[SevenNet-0 (machine-learned potential)] Lu2B2O4SeS (Cm, no. 8) (remark: without LO-TO splitting): top zone-centre optical mode = 1467 cm-1
[PBEsol] LiGaSn (Fmmm): softest optical mode frequency at q = 0 (negative if unstable) = 59.07 cm-1, electron-phonon coupling strength λ = 0.670, conduction-electron mean free path at 300 K = 6.047 nm
[LDA] TaTi3Sb2P2 (P3m1) (remark: doubtful: it includes the strain energy of another functional's geometry): formation energy from the elements = -0.87 eV/atom
[PBEsol] Cd4Co (I4/m, no. 87), +1.5% biaxial strain parallel to (001): lattice strain Δd/d0 of the (001) planes = -1.304 %
[HSE06] Cr3PdN (Pm-3m, no. 221): calculated band-gap energy = 0.00 eV
[r2SCAN] SnGe5S2Te4 (Cm, no. 8): formation energy from the elements = -0.10 eV/atom
[r²SCAN+SOC] HfZr4 (Immm), -1% biaxial strain in the (010) plane: mean density of states in a window of roughly ±0.2 eV centred on EF = 0.808 states/eV per atom, E(ε) − E(0) = 2.853 meV atom⁻¹, half-trace of the in-plane stress tensor (compression negative) = -2.146 GPa
[vdW-DF3-opt2] NbTi3Si4 (Pmm2, no. 25) (remark: doubtful: it includes the strain energy of another functional's geometry): formation energy from the elements = -0.46 eV/atom
[PBEsol] Ba2AlTaO6 (Fm-3m, no. 225): polycrystalline Poisson's ratio ν (Hill average) = 0.252, aggregate compressional wave velocity VP = 6.417 km/s, transverse wave speed cT in a polycrystalline solid = 3.697 km/s, Debye temperature from elastic constants = 526.4 K
[r2SCAN] CsK2Br3 (Immm, no. 71), under 4 GPa pressure: softest optical mode frequency at q = 0 (negative if unstable) = 30.39 cm-1, orientationally averaged electronic relative permittivity εr,∞ = 2.698, mean long-wavelength refractive index = 1.643
[rev-vdW-DF2] HfO2 (P-3m1): calculated band-gap energy = 4.45 eV [experiment: HfO2 (P21/c): band gap 5.9 eV]
[r2SCAN] VFe2 (I4/mmm, no. 139) (remark: doubtful): average volume per atom = 12.3 Å³ per atom